Simulation summary

DFT (r2SCAN) predicts that Cl substituting for P (site 1 of 2) in Mn6Ni16P7 (Fm-3m) (1 in 7) has a density of states within about 0.4 eV of the Fermi energy of 0.454 states/eV per atom, a spin polarization ratio near the Fermi energy of -10.77 %, a total magnetization of the cell of 24.34 Bohr magnetons and a maximum spin magnetic moment on a single atom of 3.821 Bohr magnetons.

DFT-PBEsol gives an In-on-Cd substitution (In_Cd) in rock salt cadmium(II) oxide (In doping level: 12.5%) a density of states within about 0.4 eV of the Fermi energy of 0.061 states/eV per atom.

DFT-PBEsol gives the (11-20) surface of FeSe (P63/mmc) (5.6 Å film) a density of states within about 0.4 eV of the Fermi energy of 1.048 states/eV per atom, a spin polarization ratio near the Fermi energy of -42.12 % and a maximum spin magnetic moment on a single atom of 1.745 Bohr magnetons.

DFT-PBEsol predicts that a Ni-on-Fe substitution (Ni_Fe) (15-fold site) in diiron phosphide (Fe2P) (No. 189) (Ni doping level: 5.56%) has a density of states within about 0.4 eV of the Fermi energy of 0.941 states/eV per atom, a spin polarization ratio near the Fermi energy of -37.30 %, a total magnetization of the cell of 23.2 Bohr magnetons and a maximum spin magnetic moment on a single atom of 2.106 Bohr magnetons.

PBE+D3(BJ) predicts that a Sb-on-Se substitution (Sb_Se) in MoReS3Se (No. 156) (-3% biaxial strain in the (0001) plane, 1/4 doping) has a density of states within about 0.4 eV of the Fermi energy of 0.228 states/eV per atom.

PBE+D3(BJ) gives a B-on-C substitution (B_C) (site 3 of 4) in Ge3C2 (No. 8) (B doping level: 12.5%) a density of states within about 0.4 eV of the Fermi energy of 0.184 states/eV per atom.

DFT (LDA) gives FePt2Ni (No. 123) (remark: not the ground state) a density of states within about 0.4 eV of the Fermi energy of 1.021 states/eV per atom, a spin polarization ratio near the Fermi energy of -39.30 % and a maximum spin magnetic moment on a single atom of 3.010 Bohr magnetons.

DFT-PBE predicts that a neutral Cu self-interstitial (Cu_i) in Zr5CuSn3 (No. 193) (36-atom supercell) has a density of states within about 0.4 eV of the Fermi energy of 0.714 states/eV per atom.

DFT (LDA) predicts that CoNi2Si6 (No. 71) has a density of states within about 0.4 eV of the Fermi energy of 0.177 states/eV per atom.

DFT-PBEsol predicts that a neutral C antisite on the N site (C_N) in ZrNbCN (No. 160) (28-atom supercell) has a density of states within about 0.4 eV of the Fermi energy of 0.311 states/eV per atom.

DFT (LDA) gives HfVSi (P4/nmm) a density of states within about 0.4 eV of the Fermi energy of 0.492 states/eV per atom.

DFT-PBE gives a neutral N-site vacancy (V_N) (next to 6 W) in W2MoN3 (No. 187) (24-atom supercell) a density of states within about 0.4 eV of the Fermi energy of 0.506 states/eV per atom.

DFT (LDA) predicts that HfTiSi2 (P21/m) (under -0.8% of biaxial strain in the (001) plane (on the ordered crystal's own axes)) (remark: doubtful: the average over energy may be far from the value at the Fermi level itself, and can even change the other way) has a density of states within about 0.4 eV of the Fermi energy of 0.356 states/eV per atom.

DFT-PBE gives a neutral Nb-site vacancy (V_Nb) (site 2 of 2) in HfTa2Nb2C5 (No. 8) (30-atom supercell) a density of states within about 0.4 eV of the Fermi energy of 0.273 states/eV per atom.

DFT-PBE gives LaPt5 (No. 191) a density of states within about 0.4 eV of the Fermi energy of 0.656 states/eV per atom.

DFT-PBE predicts that a B-on-Ge substitution (B_Ge) (site 2 of 2) in SnGe2WO8 (No. 35) (1 out of 4) has a density of states within about 0.4 eV of the Fermi energy of 0.217 states/eV per atom.

DFT-PBE gives B27 iron monoboride a density of states within about 0.4 eV of the Fermi energy of 0.782 states/eV per atom, a spin polarization ratio near the Fermi energy of -63.08 % and a maximum spin magnetic moment on a single atom of 1.198 Bohr magnetons. As measured, it has an ordered moment of 1.1 μB (for Fe, 4 K, magnetisation).

DFT-PBEsol gives neutral O at an interstitial site (O_i) in Ti2Al5 (No. 166) (28-atom supercell) a density of states within about 0.4 eV of the Fermi energy of 0.649 states/eV per atom.

DFT-PBE predicts that a neutral Be-site vacancy (V_Be) in Be4NiSi (No. 216) (24-atom supercell) (remark: doubtful) has a density of states within about 0.4 eV of the Fermi energy of 0.255 states/eV per atom.

DFT-PBEsol gives Th3Rh3Al2Ga (No. 38) a density of states within about 0.4 eV of the Fermi energy of 0.646 states/eV per atom and a formation energy referenced to the P-62m phases of ThRhAl and ThRhGa of -3.374 meV atom⁻¹.

DFT-PBE gives LaSn2Pb (No. 123) a density of states within about 0.4 eV of the Fermi energy of 0.604 states/eV per atom, an ω_max(Γ) of the simulation cell of 129.5 cm-1, a free-carrier plasma energy averaged over all directions of 6.446 eV, a bare in-plane plasma frequency ω_p,ab of 6.488 eV, a free-carrier plasma energy in the c direction of 6.360 eV and a product of resistivity and electron mean free path, averaged over directions of 10.74 10⁻¹⁶ Ω m².

DFT-PBEsol gives PtPdSi (No. 119) a density of states within about 0.4 eV of the Fermi energy of 0.399 states/eV per atom.

DFT-PBE gives a neutral Sn vacancy in SnGe7 (P-43m) (32-atom cell) a density of states within about 0.4 eV of the Fermi energy of 0.260 states/eV per atom.

DFT (r2SCAN) gives a neutral B interstitial in hcp Au (P63/mmc) (36-atom cell) a density of states within about 0.4 eV of the Fermi energy of 0.264 states/eV per atom.